Compound & Symmetry & Case & Method & Remark & Result & lab value \\
\hline
PtCr$_2$B$_2$ & Immm & - & PBEsol & not the ground state; doubtful & energy of formation -0.26 eV/atom & - \\
Ba3SrO4 & Cmmm & - & HSE06+BSE & - & refractive index at 589 nm with excitons 2.087 & - \\
Ni$_7$PdPt$_4$ & P$\bar{1}$ & - & EAM (force field) & - & bulk modulus 202 GPa & - \\
Sn$_2$HfSe$_6$ & R$\bar{3}$ & (0001) biaxial strain, ε = -1% & HSE06+D3 & - & lattice constant a 6.520 Å; lattice constant c 19.35 Å; density 6.221 g/cm³; mean distance to the nearest neighbour 2.683 Å; shortest distance from Sn to its first shell of neighbours 2.689 Å; longest distance from Sn to its first shell of neighbours 2.689 Å & - \\
ZrNbSi$_2$Bi$_2$ & P4mm & - & PBEsol+DMFT & - & largest lasting moment of a d shell in the paramagnet 0.063 μB; largest instantaneous moment of a d shell 1.739 μB; mass enhancement of the quasiparticles 1.039 & - \\
MnSrF$_6$ & P312 & - & PBEsol & doubtful: the differences between the cells may be largely numerical noise or rounding & orbital moment of the most magnetic element -0.024 μB & - \\
Hg2Mg2STe3 & Pmmm & - & GAM & - & energy of formation -0.07 eV/atom & - \\
Ga$_2$InSe$_4$ & P$\bar{4}$2m & (100) biaxial strain, ε = +2.4% & PET-OMat-S (machine-learned potential) & - & volume 29.6 Å³/atom & - \\
W$_4$SO$_7$ & R3 & - & PET-OMat-S (machine-learned potential) & - & shear modulus (Hill average) 92.64 GPa; Young's modulus (Hill average) 241.5 GPa; elastic constant C11 333.9 GPa; elastic constant C12 146.9 GPa; elastic constant C13 148.3 GPa; elastic constant C33 290.4 GPa & - \\
Sb$_4$S$_3$Se$_2$Te & P3m1 & under uniaxial strain of -1.5% in the [1$\bar{1}$00] direction & BEEF-vdW & - & energy relative to the unstrained cell 1.263 meV/atom; uniaxial stress, positive in tension -0.928 GPa & - \\
SnTeS$_4$ & P$\bar{1}$ & P$\bar{1}$ configuration, 58% heteroatomic pairs & PET-OMat-S+D3(BJ) (machine-learned potential) & - & energy relative to the C2/m order -3.057 meV/atom & - \\
B2 RhFe & - & - & PBEsol & - & volume 13.0 Å³/atom & volume = 13.41 Å³/atom (diffraction) \\
InCoTiHf & P4mm & - & PET-OMat-S (machine-learned potential) & - & lowest optical phonon at the zone centre (negative if imaginary) 80.55 cm⁻¹ & - \\
Al$_2$GeS & I$\bar{4}$2d & pressurized to 4 GPa & PBEsol & - & elastic constant C33 116.0 GPa; elastic constant C44 42.81 GPa; Poisson's ratio (Hill average) 0.330; longitudinal speed of sound in a polycrystal 6.284 km/s; transverse speed of sound in a polycrystal 3.164 km/s; elastic Debye temperature 384.2 K & - \\
HgSrBaSi & F$\bar{4}$3m & - & PET-OMAD-S (machine-learned potential) & - & longitudinal speed of sound in a polycrystal 3.162 km/s; transverse speed of sound in a polycrystal 1.833 km/s; elastic Debye temperature 194.2 K & - \\
AlAuCa & Pnma & - & MACE-MPA-0 (machine-learned potential) & - & volume 21.6 Å³/atom & - \\
demicheleite-(Cl) (BiSCl) & Pnma & - & PBE0@PBE & - & calculated band gap 3.17 eV & band gap = 1.89 eV (SbSI type) \\
Ru$_3$Cr & Pm$\bar{3}$m & cell parameters taken from CrCo$_3$ & PBEsol & - & density of states within about 0.2 eV of the Fermi level 0.822 states/eV per atom; mean Fermi velocity 5.789 10⁵ m/s; shear modulus (Hill average) 355.8 GPa; Young's modulus (Hill average) 941.5 GPa; elastic constant C11 1161 GPa; elastic constant C12 750.7 GPa & - \\
Ga$_5$Ir$_2$Ba & Immm & - & r2SCAN+D3(BJ) & - & volume 19.9 Å³/atom & - \\
MgAu5Ag2 & I4/mmm & - & PET-OMAD-S (machine-learned potential) & without LO-TO splitting & top optical phonon 228 cm-1 & - \\
V$_6$PdPtSi$_4$ & Pm & under uniaxial strain of -2% in the [010] direction & HSE06 & - & volume 13.2 Å³/atom & - \\
NbCo2NiSi5 & P3m1 & +1.5% uniaxial strain along [1-100] & r2SCAN & - & density of states within about 0.2 eV of the Fermi level 0.213 states/eV per atom; energy relative to the unstrained cell 2.064 meV/atom; uniaxial stress, positive in tension 3.422 GPa & - \\
Zn$_2$Cd$_2$SeTe$_3$ & Fmm2 & ordered Fmm2 structure & evGW0@r2SCAN & - & calculated band gap 1.55 eV & - \\
dimorphite (As$_4$S$_3$) & Pnma & biaxially strained by +1% in the (001) plane, cell otherwise fixed & r2SCAN+D3(BJ) & - & hole mass (harmonic mean over directions) 2.102 m_e & - \\
Zr2TiWN4 & C2/m & -0.5% biaxial strain in the (100) plane & r2SCAN & - & density of states within about 0.2 eV of the Fermi level 0.279 states/eV per atom; energy relative to the unstrained cell 0.915 meV/atom; mean in-plane stress, positive in tension -2.398 GPa & - \\
Ni$_4$PdCo$_3$ & C2/m & (100) biaxial strain, ε = -1% & r2SCAN & - & density of states within about 0.2 eV of the Fermi level 0.862 states/eV per atom; spin polarisation near the Fermi level -70.44 %; largest spin moment on one atom 1.955 μB & - \\
WHfS4 & Cmm2 & - & r2SCAN+D3(BJ) & - & volume 20.0 Å³/atom & - \\
ZnKN$_3$O$_6$ & R3 & - & HSE06 & - & calculated band gap 4.00 eV & - \\
C$_2$H$_8$ClN$_5$O & P$\bar{1}$ & under uniaxial strain of -4.5% in the [001] direction & SCAN0 & - & calculated band gap 6.78 eV & - \\
VHf$_2$S$_4$Se$_2$ & Cm & - & r2SCAN+D3(BJ) & doubtful: it includes the strain energy of another functional's geometry & energy of formation -1.46 eV/atom & - \\
Ti3NbW2Ag2 & Pmm2 & at 3 GPa & MACE-MPA-0 (machine-learned potential) & - & volume 16.6 Å³/atom & - \\
ZnCu$_2$CdSc$_4$ & R$\bar{3}$m & - & PBEsol & - & bulk modulus 88 GPa & - \\